Calculated properties

formula & space group & case & functional & remark & result & experiment \\
\hline
spinel LiCo2O4 & - & - & r2SCAN meta-GGA & - & magnetic moment per atom 0.14 Bohr magnetons per atom & - \\
Rh2GeAs & Pmn21 & (1 0 1) facet, slab: large & the study of adsorption in BEEF-vdW (on RPBE's structures) & - & Bayesian error estimate σ for the adsorption energy of hydrogen (BEEF-vdW) 0.05 eV; Bayesian error estimate σ for the adsorption energy of sulfur (BEEF-vdW) 0.13 eV; BEEF-vdW ensemble uncertainty in the adsorption energy difference between H and S 0.11 eV & - \\
PtSnTe & P213 & - & r2SCAN meta-GGA & - & bulk modulus K 107 GPa & - \\
Ta4Ir5Ga & P2/m & - & r2SCAN meta-GGA & - & D_calc 18.77 g/cm³; energy of cohesion 7.62 eV/atom; DOS at EF 0.595 per eV per atom & - \\
chalcopyrite silver indium telluride & - & - & r²SCAN+rVV10 & - & average volume per atom 33.4 Å^3/atom & volume = 33.02 Å³/atom (diffraction) \\
Y2HgMn4Te4O24 & P-1 & - & r²SCAN+U & - & average volume per atom 12.5 Å^3/atom & - \\
ZnTi2O4F2 & C2 & - & HSE06 hybrid DFT & - & calculated electronic band gap 4.62 eV & - \\
K2Sb4O11 & Pmma & - & r2SCAN meta-GGA & - & calculated electronic band gap 2.65 eV & - \\
Ca2LaYGa2O8 & Pmc21 & - & HSE06 hybrid DFT & - & calculated electronic band gap 5.16 eV & - \\
AgCu3Mo2Te8 & C2 & - & r2SCAN meta-GGA & - & magnetic moment per atom 0.00 Bohr magnetons per atom & - \\
BeSc2Te4 & Pnma & interstitial hydrogen atom & the study of a defect (r²SCAN+rVV10, against HSE06's band edges) & - & ΔEf of the defect at midgap under optimal growth conditions for its formation 1.54 eV & - \\
Nb3S4 & Pnnm & - & r²SCAN+rVV10 & - & maximum local magnetic moment 0.80 Bohr magnetons; saturation magnetisation μ_0M_s 0.00 T; Fermi-level spin polarization magnitude 0.00 %; energy change from FM to the most stable non-FM ordering -53 meV per magnetic atom & - \\
Mg2SnGeP4 & Pc & - & r²SCAN+rVV10 & - & D_calc 3.23 g/cm³; E_compound − E_competing phases 10 meV/atom; energy of cohesion 3.56 eV/atom & - \\
BiAuO2 & P21/m & - & HSE06 with spin-orbit coupling & - & calculated electronic band gap 1.59 eV & - \\
CsTi2As2O & Pmmn & - & r2SCAN meta-GGA & - & formation enthalpy -1.42 eV/atom & - \\
alpha-NaFeO2-type KBiSe2 & - & - & HSE06 hybrid DFT & - & calculated Eg^dir 2.10 eV & KBiSe2 (alloy, Fm-3m): band gap = 0.84 eV (diffuse reflectance) \\
rhombohedral tin telluride & - & - & r²SCAN+rVV10 & - & equilibrium crystal shape (ECS) flatness 1.02 & - \\
BaZr2Si2O & Pmmn & - & r2SCAN meta-GGA & - & modulus of elasticity in shear 60 GPa; Young's modulus 151 GPa & - \\
Mg2PaN3 & C2/m & - & r2SCAN meta-GGA & - & average volume per atom 12.6 Å^3/atom & - \\
Gd3TiO6 & Ia-3 & - & r2SCAN meta-GGA & the magnetic order is undecided & maximum local magnetic moment 6.85 Bohr magnetons; saturation magnetisation μ_0M_s 0.48 T; energy change from FM to the most stable non-FM ordering -7 meV per magnetic atom & - \\
barium platinate & Pnma & - & r2SCAN meta-GGA & - & D_calc 8.16 g/cm³; E_compound − E_competing phases -74 meV/atom; energy of cohesion 4.99 eV/atom & - \\
La16Ni7GaO24F16 & P-1 & - & r²SCAN+U & - & modulus of elasticity in shear 47 GPa; Young's modulus 124 GPa & - \\
LaNi2In2 & C2/m & - & DFT (PBEsol) & - & D_calc 8.09 g/cm³; E_compound − E_competing phases 4 meV/atom; DOS at EF 0.60 per eV per atom & - \\
ordered W0.375Mo0.625 & Pmm2 & interstitial hydrogen atom & r2SCAN meta-GGA & - & binding energy of an extra hydrogen atom to the host lattice -0.58 eV; relaxation volume of one H interstitial 3.2 Å3; net spin moment change of the simulation cell after inserting one hydrogen atom 0.00 Bohr magnetons & - \\
A-site-ordered perovskite strontium copper titanate & - & - & HSE06 hybrid DFT & - & formation enthalpy -2.46 eV/atom & - \\
La3Al4 & Cmcm & - & r2SCAN meta-GGA & - & modulus of elasticity in shear 28 GPa; Young's modulus 70 GPa & - \\
MgGe2Te2 & P-3m1 & - & r²SCAN+rVV10 & - & bulk modulus K 49 GPa & - \\
CaZr35 & P6/mmm & - & r2SCAN meta-GGA & - & formation enthalpy 0.03 eV/atom & - \\
CuAu-type NiPt & - & (1 0 1) facet & r2SCAN meta-GGA & - & non-dissociative H2O adsorption energy with the r2SCAN functional -0.51 eV & - \\
Ca2Bi2O7 & Pnma & - & r2SCAN meta-GGA & - & bulk modulus K 119 GPa & - \\
WRu2Ir & Pmm2 & - & r2SCAN meta-GGA & - & D_calc 16.91 g/cm³; E_compound − E_competing phases 72 meV/atom; energy of cohesion 7.09 eV/atom; DOS at EF 0.58 per eV per atom & - \\
LiGe3P3 & I4/m & - & r²SCAN+rVV10 & - & modulus of elasticity in shear 15 GPa; Young's modulus 37 GPa & - \\